rhombohedral BiI3 (R-3)
functional: r2SCAN+rVV10
formation enthalpy: -0.51 eV per atom
observed: formation enthalpy = -150.6 kJ/mol (298 K)

BaIrP (P2<sub>1</sub>3, No. 198)
functional: r2SCAN+rVV10
formation enthalpy: -1.08 eV per atom

Co<sub>2</sub>V<sub>2</sub>O<sub>7</sub> (P2<sub>1</sub>/c, No. 14)
functional: r2SCAN+U
formation enthalpy: -2.01 eV per atom

K<sub>2</sub>LiCuF<sub>6</sub> (Fm-3m, No. 225)
functional: DFT-r2SCAN
formation enthalpy: -2.63 eV per atom

Ca2YPbH4 (P4/mmm)
functional: DFT-r2SCAN
formation enthalpy: -0.74 eV per atom

A15 V<sub>3</sub>Co
functional: DFT-r2SCAN
formation enthalpy: -0.16 eV per atom

La<sub>3</sub>AgGeO<sub>7</sub> (P6<sub>3</sub>, No. 173)
functional: DFT-r2SCAN
formation enthalpy: -2.77 eV per atom

Nb<sub>2</sub>ReAl (Fm-3m, No. 225)
functional: DFT-PBEsol
formation enthalpy: -0.09 eV per atom

ordered NaZnAs<sub>0.5</sub>P<sub>0.5</sub> (Pmmn, No. 59)
functional: DFT-r2SCAN
formation enthalpy: -0.55 eV per atom

LaRe<sub>4</sub>Ge<sub>2</sub> (Cmmm, No. 65)
functional: DFT-r2SCAN
formation enthalpy: -0.35 eV per atom

hexagonal CoO
functional: DFT-r2SCAN
formation enthalpy: -1.11 eV per atom
observed: CoO (Fm-3m): formation enthalpy = -237.7 kJ/mol (298 K, Kubaschewski thermochemical tables)

Bi2Se3 (R-3c)
functional: DFT-r2SCAN
formation enthalpy: -0.37 eV per atom
observed: Bi2Se3 (R-3m): formation enthalpy = -33.45 kcal/mol (298 K, thermochemical measurement)

MgRh<sub>2</sub>Ge (Fm-3m, No. 225)
functional: DFT-r2SCAN
formation enthalpy: -0.64 eV per atom

InGeTe<sub>3</sub> (P-31m, No. 162)
functional: r2SCAN+rVV10
formation enthalpy: -0.27 eV per atom

BiI<sub>2</sub>Br (Imm2, No. 44)
functional: DFT-r2SCAN
formation enthalpy: -0.59 eV per atom

KNbWO6 (R3m)
functional: DFT-r2SCAN
formation enthalpy: -2.56 eV per atom

Ba<sub>3</sub>CaOCl<sub>6</sub> (P6<sub>3</sub>mc, No. 186)
functional: r2SCAN+rVV10
formation enthalpy: -3.00 eV per atom

KTcO<sub>3</sub> (Pm-3m, No. 221)
functional: DFT-PBEsol
formation enthalpy: -1.72 eV per atom

Y<sub>2</sub>AlGe<sub>2</sub> (Immm, No. 71)
functional: DFT-r2SCAN
formation enthalpy: -0.82 eV per atom

Rb<sub>3</sub>BAs<sub>2</sub> (C2/c, No. 15)
functional: r2SCAN+rVV10
formation enthalpy: -0.50 eV per atom

ordered TaNiGe<sub>0.125</sub>Si<sub>0.875</sub> (Pm, No. 6)
functional: DFT-r2SCAN
formation enthalpy: -0.68 eV per atom

Na<sub>2</sub>HfCl<sub>6</sub> (P2<sub>1</sub>2<sub>1</sub>2<sub>1</sub>, No. 19)
functional: r2SCAN+rVV10
formation enthalpy: -2.19 eV per atom
observed: Na2HfCl6 (phase not stated): formation enthalpy = -1857 kJ/mol (298 K)

ZrTeSe (P3m1, No. 156)
functional: rev-vdW-DF2
formation enthalpy: -1.13 eV per atom

SrPbO3 (Pm-3m)
functional: DFT-r2SCAN
formation enthalpy: -1.81 eV per atom
observed: SrPbO3 (Pnma): formation enthalpy = -949.4 kJ/mol (powder, 298.15 K, isoperibol solution calorimetry in 6M HCl)

Li<sub>2</sub>CaPb (Fm-3m, No. 225)
functional: DFT-r2SCAN
formation enthalpy: -0.52 eV per atom

Ag<sub>2</sub>PbBr<sub>4</sub> (P4/mmm, No. 123)
functional: DFT-r2SCAN
formation enthalpy: -0.63 eV per atom

RaAgAu (P-6m2, No. 187)
functional: DFT-r2SCAN
formation enthalpy: -0.52 eV per atom

CdSeO4 (Pmn21)
functional: DFT-r2SCAN
formation enthalpy: -0.98 eV per atom
observed: CdSeO4 (phase not stated): formation enthalpy = -151.3 kcal/mol (298 K)

CaHSeI (P3m1)
functional: r2SCAN+rVV10
formation enthalpy: -1.24 eV per atom

TlMg<sub>2</sub>SbTe<sub>4</sub> (R-3m, No. 166)
functional: r2SCAN+rVV10
formation enthalpy: -0.57 eV per atom

Zr<sub>3</sub>PdN (I4/mcm, No. 140)
functional: r2SCAN+rVV10
formation enthalpy: -1.11 eV per atom

ordered Cs<sub>0.25</sub>Rb<sub>0.25</sub>Na<sub>0.5</sub>O (P-3m1, No. 164)
functional: DFT-r2SCAN
formation enthalpy: -1.15 eV per atom